Calculated properties

PBEsol gives cubic Fe3PdN (space group Pm-3m) an atomic volume of 11.0 A^3/atom.

PBE gives trigonal SrAl2Ge2 (space group P-3m1) an atomic volume of 23.5 A^3/atom.

PBE gives cinnabar HgTe (biaxial ε∥ = +1.5%, (0001) plane) a strain energy per atom of 0.531 meV/atom and an average in-plane normal stress (+ tensile, − compressive) of 0.283 GPa.

Experimentally, unstrained SiO2 (quartz, P3121) has a band gap of 9.0 eV (approximate). HSE06 predicts that α-cristobalite SiO2 ((110)-plane biaxial strain: +3%, cell clamped out of plane) has a theoretical band gap Eg of 7.50 eV.

TPSS gives rhombohedral Li2TaPO6 (space group R3) (remark: doubtful: it includes the strain energy of another functional's geometry) a formation energy from the elements of -2.34 eV/atom.

PBE gives Ti2NBr (space group P-6m2) (remark: without LO-TO splitting) a highest optical phonon frequency at Γ of 392 1/cm.

PET-MAD-S 1.6 (machine-learned potential) predicts that cubic Ag2O (uniaxial [110] strain of -0.75%) has a frequency of the lowest Γ-point optical mode (negative values denote imaginary frequencies) of 40.59 1/cm.

revPBE gives rhombohedral TiTaC2 (space group R-3m) an electronic DOS in a window of about ±0.2 eV centered on the Fermi energy of 0.298 states/eV per atom and a mean Fermi speed of 6.711 10⁵ m/s.

PBEsol predicts that rhombohedral Mg3Zn2O5 (space group R-3m) has a formation energy from the elements of -2.25 eV/atom.

PBE predicts that trigonal Ga2NAs (space group P3m1) (biaxial ε∥ = -0.5%, (10-10) plane) has an electronic DOS in a window of about ±0.2 eV centered on the Fermi energy of 0.142 states/eV per atom, a strain energy per atom of 0.465 meV/atom and an average in-plane normal stress (+ tensile, − compressive) of -0.826 GPa.

LDA gives cubic NbNiSi (space group F-43m) (remark: doubtful) an electronic DOS in a window of about ±0.4 eV centered on the Fermi energy of 0.861 states/eV per atom.

As measured, unstrained VF2 (P42/mnm) has a volume of 12.44 Å³/atom (diffraction). PW91 predicts that rutile-type VF2 (biaxial ε∥ = +1%, (001) plane) has an atomic volume of 12.9 A^3/atom.

MACE-MPA-0 (machine-learned potential) predicts that ReB4 (space group Immm) (+1.5% biaxial strain in the (010) plane) has a strain energy per atom of 7.199 meV/atom and an average in-plane normal stress (+ tensile, − compressive) of 9.040 GPa.

Experiment gives VFe (Pm-3m) a volume of 12.32 Å³/atom (diffraction). SCAN gives VFe (space group Pm-3m) (remark: doubtful) an atomic volume of 12.6 A^3/atom.

PET-MAD-S 1.6 (machine-learned potential) gives trigonal GaAlN2 (space group P3m1) an atomic volume of 10.9 A^3/atom.

PBE predicts that orthorhombic MoTiS4 (space group Cmmm) has an atomic volume of 19.3 A^3/atom.

LDA gives cubic InZnH3 (space group Pm-3m) a theoretical band gap Eg of 0.00 eV.

PBE gives AlSn (space group P63/mmc) (remark: without LO-TO splitting) a highest optical phonon frequency at Γ of 324 1/cm.

LDA predicts that orthorhombic HgAsNI2 (space group Amm2) (at 6 GPa) has a theoretical minimum direct band gap of 0.943 eV.

PET-OMat-S (machine-learned potential) gives monoclinic AgFeGa4Se8 (space group C2) ([010]–[100] shear strain: +2.25%) a strain energy per atom of 0.962 meV/atom and a shear stress τ of 0.532 GPa.

WC gives ReMoO6 (space group Pmm2) an electronic DOS in a window of about ±0.2 eV centered on the Fermi energy of 0.160 states/eV per atom.

MACE-MPA-0 (machine-learned potential) predicts that trigonal Cu2CdSnO4 (space group P-3m1) ((10-10)-plane biaxial strain: +1%, cell clamped out of plane) has a strain energy per atom of 2.388 meV/atom and an average in-plane normal stress (+ tensile, − compressive) of 2.474 GPa.

PBEsol gives orthorhombic NiGe (space group Pnma) ([100]–[010] shear strain: +2.25%) a theoretical band gap Eg of 0.00 eV.

PBEsol gives monoclinic KCrAs2O7 (space group C2) (biaxial ε∥ = -1.5%, (001) plane) (remark: doubtful: the cells may differ in a second way, such as a distortion that only some of them made, so their differences needn't come from the stated change) a relative change in the (001) interplanar spacing of 5.769 %.